At the DFT (r2SCAN) level, Ca$_3$Al$_2$TiSi$_3$O$_{13}$F$_2$ (space group Cc, No. 9) shows a shear modulus of 78 GPa and a Young's modulus of 196 GPa.

According to DFT (r2SCAN), the (110) facet of trirutile MgTa$_2$O$_6$ has a semilocal electron affinity of 4.45 eV and a semilocal ionisation energy of 7.86 eV.

According to DFT (r2SCAN), NbW$_4$ (space group R-3m, No. 166) has a bulk modulus of 289 GPa.

At the DFT (r2SCAN) level, BaSrSiS4 (space group P21/m) shows a shear modulus of 17 GPa and a Young's modulus of 44 GPa.

At the DFT (r2SCAN) level, Mg2ZnS3 (space group Cc) shows a bulk modulus of 65 GPa.

At the DFT (r2SCAN) level, chalcopyrite MgSiSb$_2$ shows a volume of 30 Å³ per atom.

According to DFT (r2SCAN), Cs$_4$TlBi$_3$ (space group Pmm2, No. 25) has a bulk modulus of 11 GPa.

At the RPBE level, the (0001) facet of PbBi$_2$S$_4$ (space group R-3m, No. 166) shows an adsorption energy of O by RPBE of 2.19 eV, an adsorption energy of CO by RPBE of -0.02 eV and an adsorption energy of O less that of CO by RPBE of 2.20 eV.

According to DFT (r2SCAN), the (010) surface of Pr5Eu (space group Cmmm) (remark: on the Pr side of (010), next to Pr) has a barrier to splitting adsorbed H2 in r2SCAN of 0.04 eV, an energy of H2's fragments side by side in r2SCAN of -1.38 eV and a transition-state energy for splitting H2 in r2SCAN of -0.26 eV.

At the DFT (r2SCAN) level, V4O7 (space group P-1) shows a formation energy of -2.7 eV per atom. In the lab, it shows a formation enthalpy of -2.5 eV/atom (298 K).

According to DFT (r2SCAN), the (111) facet of CoNi (space group Pmma, No. 51) has a work function of 4.8 eV.

According to DFT (r2SCAN), cubic BaTiO$_3$ (non-spin-polarized) has a formation energy of -3.4 eV per atom. In experiments on BaTiO3 (P4mm), the formation enthalpy is -1660 kJ/mol (298 K, Barin's thermochemical tables).

At the r²SCAN+rVV10 level, Cs$_2$SnAs$_2$Se$_9$ (space group P2$_1$, No. 4) shows a shear modulus of 6 GPa and a Young's modulus of 17 GPa.

According to DFT (r2SCAN), Ba$_4$CoRe$_2$O$_{12}$ (space group R-3m, No. 166) (remark: the magnetic order is undecided) has a net magnetic moment of 0.2 μB per atom. As measured, it has a saturation moment per atom of 0.08421 μB (powder, 1.8 K, SQUID saturation magnetization).

According to DFT (r2SCAN), the (100) facet of Lu$_3$Pd$_2$Ga$_9$ (space group Immm, No. 71) has a work function of 4.3 eV.

According to RPBE, Pd13Ge2 (space group P-1) (remark: on (11−2)) has a double layer's capacitance in RPBE of 15.4 μF/cm² and a potential of zero charge in RPBE of 0.17 V.

At the DFT (r2SCAN) level, Ti3CrPt12 (space group P4/mmm) (remark: the magnetic order is undecided) shows a net magnetic moment of 0.2 μB per atom.

At the r²SCAN+rVV10 level, the (011) facet of AlGeP (space group Imm2, No. 44) (remark: may be polar) shows a surface energy of 1.3 J/m².

According to BEEF-vdW, on RPBE's structures, the (114) facet of Pt$_3$CuZn$_4$ (space group I4/mmm, No. 139) (slab: large) has an adsorption energy of H by BEEF-vdW of -0.19 eV, an adsorption energy of S by BEEF-vdW of -1.18 eV and an adsorption energy of H less that of S by BEEF-vdW of 0.99 eV.

At the r²SCAN with spin-orbit coupling, by independent particles and with the shift to HSE06's gap, at 589 nm level, Ba$_8$Bi$_{15}$PO$_{48}$ (space group P312, No. 149) (gap: HSE06, wavelength: 589, thickness: 500) shows a refractive index at 589 nm, if that lies below the direct gap with spin-orbit coupling of 2.09 and a birefringence at 589 nm, if that lies below the direct gap with spin-orbit coupling of 0.095.

At the r²SCAN+rVV10 level, SrCa$_3$Ni (space group P-1, No. 2) shows a density of 2.47 g/cm³, an energy above competing phases of 43 meV/atom, a cohesive energy of 2.70 eV/atom and a states at Fermi level of 0.76 per eV per atom.

According to r²SCAN+rVV10, RbNa$_3$Tl (space group Cmmm, No. 65) (remark: the magnetic order is undecided) has a net magnetic moment of 0.0 μB per atom.

According to r²SCAN+rVV10, the (110) surface of LuB12 (space group Fm-3m) has a surface energy of 2.9 J/m².

At the DFT (r2SCAN) level, Mg2CdWO6 (space group R3) shows a density of 6.45 g/cm³, an energy above competing phases of 27 meV/atom and a cohesive energy of 5.36 eV/atom.